optB88-vdW gives YCuS2 (P-421m) a direction-averaged hole mass mh (harmonic mean) of 0.984 m_0.
PBEsol+SOC gives BaRhCoSb2 (I-4m2, no. 119) a total magnetic moment per atom of 0.30 μB/atom.
hybrid DFT (HSE06) predicts that Al4In3Ga (P4/mmm, no. 123) has a calculated VBM–CBM gap of 0.00 eV.
DFT (r2SCAN) gives Mg3Zn2O5 (I4/mmm, no. 139) (+5.4% shear strain between [001] and [100]) a calculated smallest direct gap of 3.713 eV.
hybrid DFT (HSE06) gives LiVOsGe (F-43m, no. 216) (remark: doubtful: it includes the strain energy of another functional's geometry) an enthalpy of formation of -0.47 eV atom⁻¹.
optB88-vdW predicts that RbAlSe2 (I4/mcm) has a conduction-band effective mass of 0.22 m_0.
PET-OMAD-S (machine-learned potential) gives KLiMgS2 (I-4m2, no. 119) an incompressibility of 27 GPa.
DFT (r2SCAN) predicts that otavite (CdCO3) (R-3c) has a C33 of 106.2 GPa, a C44 of 37.12 GPa, a polycrystalline Poisson's ratio ν (Hill average) of 0.347, a vL (polycrystal) of 5.608 km s⁻¹, a transverse sound velocity vt of the polycrystalline aggregate of 2.711 km s⁻¹ and an elastic-constant Debye temperature TD of 401.0 K.
PET-OMat-S (machine-learned potential) predicts that Li2HgSnSeTe3 (Cm, no. 8) (remark: without LO-TO splitting) has a maximum zone-center phonon frequency (no LO-TO splitting) of 340 cm-1.
hybrid DFT (HSE06) gives B20 RuSi (-2% biaxial strain in the (111) plane) (remark: doubtful) a calculated smallest direct gap of 0.680 eV. Experiment gives unstrained RuSi (P213) a band gap of 0.31 eV (activated resistivity).
DFT-PBEsol predicts that Sc3Al2N5 (Immm, no. 71) (remark: doubtful) has a total (electronic + ionic) dielectric constant of 54.2.
WC predicts that D03 Fe3Ge (+2% biaxial strain in the (110) plane) has a total magnetic moment per atom of 1.43 μB/atom. Measurements on unstrained Fe3Ge (Fm-3m) find a saturation moment per atom of 1.323 μB (saturation magnetisation).
DFT (r2SCAN) predicts that Tl2ZnGeS4 (I-42m, no. 121) has an enthalpy of formation of -0.61 eV atom⁻¹.
BEEF-vdW predicts that MoAu4 (R-3m) has an average DOS within approximately ±0.2 eV of the Fermi level of 0.610 states/eV per atom.
rVV10 gives SbBr3 (P-1, no. 2) (at 4 GPa) (remark: without LO-TO splitting) a maximum zone-center phonon frequency (no LO-TO splitting) of 199 cm-1.
HSEsol gives Ga6P3SbAs2 (Cm, no. 8) a V/N of 21.9 Å^3/atom.
DFT (r2SCAN) predicts that Ta6BSi2 (P-62m) has a crystal density of 13.86 g/cm3, an avg. NN distance rNN of 2.546 Å, an a-axis length of 6.887 Å, a c-axis length of 3.361 Å and a Ta-site bond distance averaged over the first neighbor shell of 2.762 Å.
Stillinger-Weber (force field) predicts that Cd2HgZnS4 (R3m) (remark: without LO-TO splitting) has a maximum zone-center phonon frequency (no LO-TO splitting) of 442 cm-1.
vdW-DF-C09 predicts that In2SeS (P2/m, no. 10) has a calculated VBM–CBM gap of 0.42 eV.
DFT (r2SCAN) predicts that Mn2CoGa (F-43m, no. 216) (+1.2% biaxial strain in the (001) plane) (remark: without LO-TO splitting) has a maximum zone-center phonon frequency (no LO-TO splitting) of 284 cm-1.
PET-OMat-S (machine-learned potential) predicts that Ti2CuSn (P4/mmm, no. 123) has an arithmetic mean of the Voigt and Reuss shear moduli of 49.30 GPa, a Hill-averaged Young's modulus of 128.8 GPa, a C11 of 145.1 GPa, a C12 of 83.28 GPa, a C13 of 93.68 GPa and a C33 of 169.5 GPa.
DFT (r2SCAN) gives KAgCdS2 (P2/c, no. 13) (remark: without LO-TO splitting) a maximum zone-center phonon frequency (no LO-TO splitting) of 338 cm-1.
optB88-vdW predicts that 2H-WS2 (P6_3/mmc, no. 194) has a V/N of 18.3 Å^3/atom. When it is measured, the volume is 17.68 Å³/atom (diffraction).
DFT (r2SCAN) gives W2MoPt (Pmmm, no. 47) an average DOS within approximately ±0.2 eV of the Fermi level of 0.748 states/eV per atom, a mean Fermi velocity ⟨vF⟩ of 4.453 10⁵ m/s, a Drude ħω_p (rms average over x, y and z) of 6.031 eV and a direction-averaged ρλ of 8.214 10⁻¹⁶ Ω m².
DFT-PBEsol gives Cd2OSe (I-42d, no. 122) a lowest optical-branch frequency at the BZ center (negative for an imaginary mode) of 44.57 cm-1.
DFT (r2SCAN) predicts that Rb2TlI3 (Immm, no. 71) (-1.5% biaxial strain in the (001) plane) has a strain energy of 1.485 meV per atom and a ⟨σ∥⟩ (tension positive) of -0.339 GPa.
PET-OMat-S (machine-learned potential) gives Co4CuAgAl2 (Cmmm, no. 65) (+4.5% biaxial strain in the (001) plane, other dimensions held) (remark: without LO-TO splitting) a maximum zone-center phonon frequency (no LO-TO splitting) of 297 cm-1.
evGW0@r2SCAN predicts that Na2Ag3Br5 (C2/m, no. 12) has a calculated VBM–CBM gap of 3.32 eV.
PBEsol+D3(BJ) predicts that CsRb2P (Fm-3m, no. 225) has a C44 of 16.24 GPa, a polycrystalline Poisson's ratio ν (Hill average) of 0.284, a vL (polycrystal) of 2.786 km s⁻¹, a transverse sound velocity vt of the polycrystalline aggregate of 1.530 km s⁻¹ and an elastic-constant Debye temperature TD of 158.2 K.
HSE06+D3(BJ) predicts that alpha-oxygen (O) (at 1.5 GPa) has a largest local spin magnetic moment μ_spin of 0.830 μ_B.
DFT (LDA) gives Ca2Pd3Cu (R-3m) an enthalpy of formation of -0.65 eV atom⁻¹.
hybrid DFT (HSE06) predicts that LiLuPdSn (F-43m, no. 216) has a lowest optical-branch frequency at the BZ center (negative for an imaginary mode) of 131.8 cm-1.